{"formula": "PbTiO3", "sg": "Pm-3m, #221", "case": "in the PbHfO3 lattice", "xc": "hybrid DFT (HSE06)", "calculated band gap [eV]": 2.82}
{"formula": "Nb2O5", "sg": "I4/mmm, #139", "case": "under 2 GPa", "xc": "DFT (r2SCAN)", "calculated band gap [eV]": 1.47, "observed": "Nb2O5 (amorphous) at ambient pressure: band gap = 3.4 eV"}
{"formula": "CsAlSeTe", "sg": "Fmmm, #69", "xc": "HSE06@PBE", "calculated band gap [eV]": 2.90}
{"formula": "TaSbO5", "sg": "I4mm, #107", "xc": "DFT-LDA", "calculated band gap [eV]": 1.43}
{"formula": "Sc2InN3", "sg": "I4/mmm, #139", "xc": "DFT (PBE)", "calculated band gap [eV]": 0.54}
{"formula": "Si3C2Ge", "sg": "Imm2, #44", "case": "+1.6% [100] uniaxial strain, lateral dimensions fixed", "xc": "revPBE", "calculated band gap [eV]": 0.00}
{"formula": "LaLuO3", "sg": "P3m1, #156", "xc": "hybrid DFT (HSE06)", "calculated band gap [eV]": 5.66, "observed": "LaLuO3 (Pnma): optical gap = 5.6 eV (at an unstated temperature, on a single crystal)"}
{"formula": "Li2HgBi", "sg": "F-43m, #216", "xc": "r2SCAN+SOC", "calculated band gap [eV]": 0.00}